Sc4Ni2PdAg in R-3m by r2SCAN -> reflectance at 450 nm 34 %, reflectance at 550 nm 42 %, reflectance at 633 nm 43 %, reflectance at 650 nm 44 %
orthorhombic K2As3 in Fmmm by HSE06 -> calculated E_g 0.83 eV
orthorhombic Sc5W2C7 in Cmmm by r2SCAN -> g(E_F) 0.20 per eV per atom
CsTaN2 in I-42d by r2SCAN+SOC -> spin-splitting energy ΔE (VB) 0.00 meV, conduction-band spin splitting 3 meV
orthorhombic YZr2Zn2 in Cmcm by r2SCAN -> 400–700 nm absorption cross section per volume of a sphere in water in the small-particle limit 14 μm²/μm³, 700–1350 nm absorption cross section per volume of a sphere in water in the small-particle limit 4.8 μm²/μm³
cubic ScMgIrZn in F-43m by r2SCAN -> reflectance dip wavelength 550 nm, reflectance at the dip minimum 35 %
Ba2AsBr in R-3m by r2SCAN+rVV10 -> number of 5p electrons per barium atom in filled states 6.0, occupied Ba 5p band centre relative to the VBM -12.89 eV, number of 4s electrons per arsenic atom in filled states 1.8, occupied As 4s band centre relative to the VBM -8.27 eV, number of 4p electrons per arsenic atom in filled states 5.0, occupied As 4p band centre relative to the VBM -0.34 eV
C7H6N6O6 in P-1 by r2SCAN+rVV10 -> V/N 9.5 Å³/atom
monoclinic Cs3PuO4(OH)2·H2O in P2_1/c by r2SCAN -> V/N 16.5 Å³/atom
triclinic C12H8CdN2O5 in P-1 by r2SCAN+rVV10 -> number of 2p electrons per nitrogen atom in filled states 3.7, occupied N 2p band centre relative to the VBM -4.04 eV, number of 1s electrons per hydrogen atom in filled states 0.6, occupied H 1s band centre relative to the VBM -5.74 eV, number of 4d electrons per cadmium atom in filled states 10, occupied Cd 4d band centre relative to the VBM -5.99 eV
monoclinic Pd2Te2Se in P2_1/m by r2SCAN -> ΔE_f -0.31 eV atom⁻¹
tetragonal BaAg2BiAs in P4/nmm by r2SCAN+rVV10 -> interband part of Im ε(ω) at a photon energy of 3 eV 15, interband part of Im ε(ω) at a photon energy of 5 eV 6.3
monoclinic Cu2ZrTe2S in C2/m by r2SCAN -> V/N 23.6 Å³/atom
Ta2WB2 in P4/mbm by r2SCAN -> density of states at the Fermi level with spin-orbit coupling 0.16 per eV per atom, cohesive energy with SOC 7.74 eV atom⁻¹
C11H18N2Sn in P-1, 119Sn Mössbauer spectrum by r2SCAN+rVV10 -> Sn isomer shift relative to CaSnO3 or SnO2 1.02 mm/s, QS(Sn) -1.86 mm/s, V_zz(Sn) 20.8 ×10²¹ V/m², quadrupole asymmetry parameter for tin 0.71
orthorhombic SrLaGa in Pnma by r2SCAN -> interband part of Im ε(ω) at a photon energy of 3 eV 9.9, interband part of Im ε(ω) at a photon energy of 5 eV 4.1
tetragonal CoPdCu in P4/nmm by r2SCAN -> 400–700 nm absorption cross section per volume of a sphere in water in the small-particle limit 18 μm²/μm³, 700–1350 nm absorption cross section per volume of a sphere in water in the small-particle limit 3.5 μm²/μm³
rhombohedral NaAg2IrCl6 in R-3 by r2SCAN+SOC -> band gap E_g including spin-orbit coupling (r2SCAN) 2.25 eV
orthorhombic Ti3NbIr2 in Cmmm by r2SCAN -> number of 3d electrons per titanium atom in filled states 2.8, band center ε_3d − E_F of occupied Ti states -2.30 eV, number of 4d electrons per niobium atom in filled states 4.6, band center ε_4d − E_F of occupied Nb states -1.76 eV, number of 5d electrons per iridium atom in filled states 7.9, band center ε_5d − E_F of occupied Ir states -3.68 eV
orthorhombic YRu2SiC in Cmcm by r2SCAN -> 11 component of the elastic stiffness tensor in Voigt notation 248 GPa, 12 component of the elastic stiffness tensor in Voigt notation 153 GPa, 13 component of the elastic stiffness tensor in Voigt notation 139 GPa, 22 component of the elastic stiffness tensor in Voigt notation 365 GPa, 23 component of the elastic stiffness tensor in Voigt notation 128 GPa, 33 component of the elastic stiffness tensor in Voigt notation 322 GPa
YCrTaO6 in P-31c by r2SCAN+U -> size of the spin moment per chromium atom with spin-orbit interaction included 1.71 μB, total m_s (with SOC) 2.00 μB per formula unit
WMo3Te4S4 in P-6m2 by r2SCAN+rVV10 -> V_zz(W) -20.3 ×10²¹ V/m², quadrupole asymmetry parameter for tungsten 0.00
La2Mg4NiAg in Amm2 by r2SCAN -> number of 5d electrons per lanthanum atom in filled states 2.8, band center ε_5d − E_F of occupied La states -1.61 eV, number of 4f electrons per lanthanum atom in filled states 0.2, band center ε_4f − E_F of occupied La states -1.14 eV, number of 3d electrons per nickel atom in filled states 9.0, band center ε_3d − E_F of occupied Ni states -1.63 eV
Y7PtBr12 in R-3 by r2SCAN+rVV10 -> magnetization 0.019 T
Ba2FeUS5 in Cmc21 by r2SCAN+rVV10 -> formation energy relative to the convex hull 16 meV per atom, cohesive energy 5.28 eV atom⁻¹, calculated density 5.22 g cm⁻³, heat of formation with spin-orbit effects included -1.866 eV atom⁻¹
BaVSbO6 in P-31c by r2SCAN -> shear modulus 38.0 GPa, E 101 GPa, negative ratio of transverse to axial strain 0.33, calculated density 5.04 g cm⁻³, bulk modulus −V(∂P/∂V) 88.3 GPa, universal anisotropy factor A_U 2.0
Hf2TiRh in P4/mmm by r2SCAN -> ρλ along the worst axis 37.5 ×10⁻¹⁶ Ω m²
triclinic C6H12CaO12S2 in P-1 by r2SCAN+rVV10 -> formation energy relative to the convex hull 119 meV per atom, cohesive energy 4.57 eV atom⁻¹, calculated density 1.86 g cm⁻³
CuTaO3 in Pnma by HSE06 -> calculated E_g (direct) 2.22 eV, calculated energy gap including spin-orbit interaction 2.03 eV, calculated SOC-corrected minimum direct gap 2.09 eV [expt.: CuTaO3 (R-3c): band gap 2.23 eV (powder, diffuse reflectance)]
tetragonal Ga4GeSb2Se in I-42m by r2SCAN+rVV10 -> B/G 1.67, longitudinal acoustic velocity 4.39 km s⁻¹, transverse sound velocity 2.53 km s⁻¹, average sound velocity 2.81 km s⁻¹, Debye temperature T_D 283 K, amorphous limit of the lattice thermal conductivity 0.60 W m⁻¹ K⁻¹
tetragonal ZrV2Al5 in I4/mmm by r2SCAN -> shear modulus 78.4 GPa, E 187 GPa, negative ratio of transverse to axial strain 0.20, calculated density 4.33 g cm⁻³, bulk modulus −V(∂P/∂V) 103 GPa, universal anisotropy factor A_U 1.2
K3Mg2Br7 in Cmmm by r2SCAN+rVV10 -> electron effective mass m_n* (density of states) 0.40 m_0, N_c at 300 K 6.3e+18 cm⁻³, energy separation between the two lowest conduction bands 0.46 eV, m_h* 2.0 m_0, hole density-of-states effective mass 6.1 m_0, effective density of states for holes at T = 300 K 3.8e+20 cm⁻³